First-principles data

DFT-HSE06 gives C49 hafnium disilicide a mean atomic volume of 16.2 Å³ per atom. Experiment gives it a volume of 16.23 Å³/atom (diffraction).